crystal  symmetry  case  experiment  method  remark  result
intermetallic Co2NiCu3Sn6  R-3  under an applied pressure of 8 GPa  -  N12  -  density of states within about 0.4 eV of the Fermi level 0.505 states/eV per atom
Heusler FeCo2Ga  -  -  a = 5.751 Å (powder X-ray diffraction)  DFT-r2SCAN  -  lattice constant a 5.671 Å; density 8.865 g/cm³; mean distance to the nearest neighbour 2.456 Å
yttrium rhodium phosphide YRh4P3  P4/mmm  constrained to the CaRh4P3 lattice  -  DFT-r2SCAN  -  resistivity from phonons at 300 K (in the basal plane) 34.59 μΩ cm; resistivity from phonons at 300 K (along c) 27.37 μΩ cm; electron-phonon coupling constant λ 0.335; electrons' mean free path at 300 K 7.059 nm
intermetallic Ag4Cd  Immm  -  -  DFT-PBEsol  -  density of states within about 0.2 eV of the Fermi level 0.275 states/eV per atom
Sr4S2BrCl3  Cm  -  -  DFT-r2SCAN  doubtful  electron effective mass 0.64 m_e
MgGa2GeN4  I-4  -  -  HLE17  -  electron effective mass 0.21 m_e
thallium vanadium oxide Tl3VO4  Imm2  ε_[100] = +1.5%, uniaxial  -  DFT-r2SCAN  -  volume 19.8 Å³/atom
intermetallic Mo2RhCu  Pmmm  -  -  DFT-PBEsol  -  density of states within about 0.2 eV of the Fermi level 0.657 states/eV per atom; mean Fermi velocity 4.603 10⁵ m/s; shear modulus (Hill average) 110.3 GPa; Young's modulus (Hill average) 290.1 GPa; Drude plasma energy (mean over directions) 6.603 eV; resistivity times mean free path, ρλ (mean over directions) 7.347 10⁻¹⁶ Ω m²
TiNiGe  Pnma  -0.75% biaxial strain in the (001) plane  -  DFT-r2SCAN  -  computed band gap 0.00 eV
intermetallic BaAu2  P6/mmm  constrained to the BaCu2 lattice  -  DFT-HSE06  without LO-TO splitting  highest zone-center phonon 178 cm-1
ordered ZrCuGa0.5Al0.5  P-6m2  constrained to the Zr2Pt2GaAl lattice  -  DFT-r2SCAN  -  density of states within about 0.2 eV of the Fermi level 0.683 states/eV per atom; Drude plasma energy (mean over directions) 4.636 eV; Drude plasma energy (in the basal plane) 2.686 eV; Drude plasma energy (along c) 7.074 eV; resistivity times mean free path, ρλ (mean over directions) 10.63 10⁻¹⁶ Ω m²; resistivity times mean free path, ρλ (in the basal plane) 30.88 10⁻¹⁶ Ω m²
HfNbMo2N4  P3m1  -  -  vdW-DF3-opt1  doubtful: it includes the strain energy of another functional's geometry  formation energy -1.02 eV/atom
CsLiSnS2  C2/m  -  -  N12  -  mean electronic relative permittivity 4.867; long-wavelength refractive index (mean over directions) 2.206
BaSrW2O8  I-4m2  -  -  PET-MAD-S 1.6 (machine-learned potential)  -  shear modulus (Hill average) 22.77 GPa; Young's modulus (Hill average) 60.85 GPa; elastic constant C11 115.0 GPa; elastic constant C12 26.32 GPa; elastic constant C13 34.67 GPa; elastic constant C33 140.6 GPa
intermetallic Pt2Ni2CuRu3  Fmmm  -  -  DFT-PBEsol  without LO-TO splitting  highest zone-center phonon 269 cm-1
Hf2GeS4Se2  Cm  -1.5% uniaxial deformation along [010], cell otherwise fixed  -  SevenNet-0+D3(BJ) (machine-learned potential)  -  energy relative to the unstrained cell 1.708 meV/atom; uniaxial stress, positive in tension -1.693 GPa
Sc3Ir3Rh3AlGa2  Imm2  -  -  DFT-PBEsol  -  volume 14.7 Å³/atom
tungsten aluminum oxide WAlO4  Cmmm  (001)-plane biaxial strain: -1%  -  PET-OMAD-S (machine-learned potential)  without LO-TO splitting  highest zone-center phonon 892 cm-1
La2YC3O9F3  Amm2  -  -  r2SCAN+D3(BJ)-ATM  -  computed band gap 4.90 eV
Al3PAs2  Imm2  (001)-plane biaxial strain: -3%  -  DFT-PBEsol  -  volume 21.4 Å³/atom
calcium ruthenium rhodium phosphide CaRuRhP2  I-4m2  -  -  DFT-r2SCAN  -  resistivity from phonons at 300 K (in the basal plane) 35.74 μΩ cm; resistivity from phonons at 300 K (along c) 23.34 μΩ cm; electron-phonon coupling constant λ 0.430; electrons' mean free path at 300 K 6.741 nm
Ta2Si  I4/mcm  -1.5% biaxial strain in the (001) plane  -  PET-OMAD-S (machine-learned potential)  -  lowest optical phonon at the zone centre (negative if imaginary) 85.61 cm⁻¹
InGaB3As5  Cm  -  -  r2SCAN+D3(BJ)-ATM  -  formation energy -0.02 eV/atom
KPtF6  R-3  -  -  DFT-PBEsol  -  volume 14.9 Å³/atom
intermetallic LiZrPdGa  F-43m  constrained to the LiZrPdAl lattice  -  WC  -  computed band gap 0.84 eV
SrYAl4  F-43m  +1% biaxial strain in the (110) plane, other dimensions held  -  PET-OMAD-S (machine-learned potential)  -  lowest optical phonon at the zone centre (negative if imaginary) 126.6 cm⁻¹
V2CN  Amm2  -  -  DFT (LDA)  -  computed band gap 0.00 eV
intermetallic Ti5Pd3  P4/mmm  -  -  DFT-PBEsol  -  formation energy -0.47 eV/atom
CaRh3SiGe  P-6m2  -  -  DFT-HSE06  without LO-TO splitting  highest zone-center phonon 400 cm-1
AlSb  F-43m  +1% biaxial strain in the (111) plane  -  PBEsol+SOC  -  energy relative to the unstrained cell 2.011 meV/atom; mean in-plane stress, positive in tension 1.113 GPa
lead scandium tantalum oxide Pb2ScTaO6  P4/mmm  constrained to the Pb2AlTaO6 lattice  -  DFT-HSE06  -  computed band gap 2.77 eV
intermetallic In2Pd3Zn  P4/mmm  -  -  DFT-PBEsol  -  density of states within about 0.2 eV of the Fermi level 0.354 states/eV per atom; shear modulus (Hill average) 36.52 GPa; Young's modulus (Hill average) 101.2 GPa; elastic constant C11 165.6 GPa; elastic constant C12 140.7 GPa; elastic constant C13 135.0 GPa